With r²SCAN, for the best-conducting or the mean polarisation, we obtain for cubic SnZn₃Cu₄ (Im-3m) an energy of the lowest plasmon for the best-conducting or the mean polarisation of 13.55 eV. Calculations on inverse Heusler NiFe₂Si with r2SCAN yield a volume of 11.1 Å³ per atom. With Boltzmann equation in the hybrid HSE06, we obtain for monoclinic ordered SiTe₀.₅S₁.₅ (C2) (temperature: 300) a mean lattice thermal conductivity at 300 K by the Boltzmann equation in HSE06 of 7.80 W/(m K), a lattice thermal conductivity in its worst direction at 300 K by the Boltzmann equation in HSE06 of 6.33 W/(m K), a ratio of the best direction's lattice thermal conductivity to the worst's at 300 K by the Boltzmann equation in HSE06 of 1.54, a mean width of the phonons, as a share of their frequency, at 300 K by the Boltzmann equation in HSE06 of 0.73 % and a share of the lattice thermal conductivity that is tunnelling between modes at 300 K by the Boltzmann equation in HSE06 of 0.60 %. Calculations on orthorhombic Mg₂Na₃KSi₂S₈ (P222) with r²SCAN+rVV10 yield a formation energy of -1.30 eV per atom. With r²SCAN+rVV10, we obtain for Hf4NbRhBi2 (I4/mcm) a formation energy of -0.36 eV per atom. Calculations on tetragonal Th₂NaSi₆N₁₁ (P4bm) with r2SCAN yield a shear modulus of 91 GPa and a Young's modulus of 226 GPa. Calculations on rhombohedral Rh₂PtNiO₆ (R3) with r²SCAN+U yield a formation energy of -0.94 eV per atom. Calculations on cubic Cs₃AsS₃ (P2₁3) with HSE06 yield a calculated least direct gap of 3.38 eV. Calculations on Ca6PbN2Se (Fm-3m) with HSE06 yield a calculated least direct gap of 0.93 eV, a density of 4.08 g/cm³ and an energy above competing phases of -31 meV/atom. Calculations on CuAuB2Se4 (I-4) with r2SCAN yield a formation energy of -0.06 eV per atom. With r2SCAN, we obtain for tetragonal Ag₃Mn (I4/mmm) a largest atomic moment of 4.36 μB, a magnetisation of 0.00 T, a size of the spin polarisation at Fermi level of 0.00 % and a lead of parallel spins over the best other order of -45 meV per magnetic atom. Calculations on monoclinic Al₂O₃ (C2/m) with r2SCAN yield a static dielectric constant of 7.9. Experimentally, Al2O3 (phase not stated) has a static permittivity of 10 (alumina). With HSE06+D3, we obtain for trigonal AlZnNOF₆ (P3) a volume of 13.2 Å³ per atom. With r²SCAN with the gap of HSE06, with independent particles, we obtain for monoclinic NbTa₂Ti₄Al₃O₂₀ (Cm) (gap: HSE06) a thickness for an optical density of 3 at 193 nm of 89 nm, a film's refractive index n at 193 nm of 2.18 and a film's extinction coefficient k at 193 nm of 1.18. Calculations on cubic Sn₁₉Al₄K₄ (I-43m) with r²SCAN+rVV10 yield a density of 4.96 g/cm³ and a cohesive energy of 3.30 eV/atom. With r2SCAN, we obtain for tetragonal Y₂Si₂O₇(001) surface (P4₁2₁2) a surface energy of 1.17 J/m². Calculations on hexagonal ZnNO₂F₃ (P6₃/m) with HSE06+D3 yield a formation energy of -1.22 eV per atom. With r2SCAN, we obtain for tetragonal Bi₂Sr₇F₁₀ (I4/mmm) a least plasma energy over polarisations of 0.00 eV, a ratio of the second-greatest to the greatest of the three principal plasma energies of 1, a share of sunlight that a flat surface absorbs of 51 %, a transmittance of daylight through a film 10 nm thick of 99 %, a plasmonic quality −ε1/ε2 at 633 nm of 0.00 and a reflectance at 633 nm of 60 %. Calculations on triclinic Ge₂Te₃ (P1) with r²SCAN+rVV10 yield an exfoliation energy of 16.5 meV/Å². Calculations on Cs4ZnP2 (R-3m) with HSE06 yield a calculated band gap of 1.43 eV. With r²SCAN+U+rVV10, we obtain for AlTiCl6 (P-31m) a largest atomic moment of 0.81 μB, a magnetisation of 0.00 T and a lead of parallel spins over the best other order of -6 meV per magnetic atom. With r2SCAN, we obtain for triclinic Hf₄Cr₃Na₂Si₃O₂₄ (P-1) a density of 4.08 g/cm³, an energy above competing phases of 90 meV/atom and a cohesive energy of 6.08 eV/atom. Calculations on rhombohedral Pt₃Se₄ (R-3m) with r²SCAN+D4 yield a magnetic moment of 0.00 μB per atom. Calculations on tetragonal Ca₄LiNaSb₂O₂(201) surface (P4/mmm) with r²SCAN+rVV10 yield a surface energy of 1.01 J/m². With r²SCAN+D4, we obtain for hexagonal Hf₄AsN₄Br₂(0001) surface (P6₃/mmc) a work function of 5.73 eV. Calculations on tetragonal Nb₅BiO₄ (P4/mmm) with r2SCAN yield a volume of 15.3 Å³ per atom. Calculations on SrO2 (I4/mmm) with rev-vdW-DF2 yield a density of 4.74 g/cm³. Experiment gives it a density of 4.71 g/cm³ (tetragonal, X-ray density). Calculations on delafossite AlAgO₂ (R-3m) with HSE06 yield a calculated least direct gap of 4.16 eV, a calculated band gap with spin-orbit coupling of 2.83 eV, a density of 6.28 g/cm³ and an energy above competing phases of -32 meV/atom. Experiment gives it a band gap of 3.2 eV (3-layer polytype, powder, diffuse reflectance). Calculations on orthorhombic Ag₃BaSe₃ (Cmcm) with r²SCAN+rVV10 yield a calculated band gap of 0.00 eV. Calculations on 2H-TaTe2 (P63/mmc) with r²SCAN+rVV10 yield a volume of 27.6 Å³ per atom. In the lab, TaTe2 (C2/m) shows a volume of 26.32 Å³/atom (diffraction). Calculations on monoclinic Cu₂B₂Se₃S (C2) with r2SCAN yield a bulk modulus of 103 GPa. With r²SCAN+rVV10, we obtain for Rb2Er(SeO3)F3 (R3m) (remark: 4f moments left out) a magnetic moment of 0.00 μB per atom.